MS0 predicts that Pb3Sn2S3Se2 (R3m) (at 1 GPa) has a mean atomic volume of 26 Å³ per atom.
DFT (PBEsol) gives orthorhombic Ba2Br5 (Ibam, orthorhombic) a mean atomic volume of 31 Å³ per atom.
DFT (PBEsol) predicts that tetragonal Al2YZn2 (I4/mmm, tetragonal) has a mean atomic volume of 18 Å³ per atom.
DFT (PBEsol) predicts that PbMg4SeTe4 (I4/mmm) has a mean atomic volume of 26 Å³ per atom.
As measured, CSi (24-layer polytype, R3m) has a volume of 10.37 Å³/atom (diffraction). non-SCC DFTB (tight binding) predicts that hexagonal CSi (P6_3/mmc, hexagonal) has a mean atomic volume of 12 Å³ per atom.
PBEsol+U gives cubic F6K2MnV (Fm-3m, cubic) a mean atomic volume of 15 Å³ per atom.
Experimentally, unstrained AgInSe2 (I-42d) has a volume of 27.27 Å³/atom (diffraction). GAM gives chalcopyrite AgInSe2 (I-42d, tetragonal) (-3% uniaxial strain along [110]) a mean atomic volume of 31 Å³ per atom.
DFT (PBEsol) predicts that tetragonal MnNaSe2 (I-4m2, tetragonal) has a mean atomic volume of 23 Å³ per atom.
DFT (PBEsol) predicts that stannite CdCu2SiTe4 (I-42m, tetragonal) (-2% uniaxial strain along [100]) has a mean atomic volume of 27 Å³ per atom.
rVV10 gives monoclinic ClI2Lu (P2_1/m, monoclinic) a mean atomic volume of 34 Å³ per atom.
CHGNet 0.3.0+D3(BJ) (machine-learned potential) predicts that ScSCl (P-6m2) has a mean atomic volume of 26 Å³ per atom.
r²SCAN+SOC gives tetragonal Al4HfIr5 (P4/mmm, tetragonal) a mean atomic volume of 14 Å³ per atom.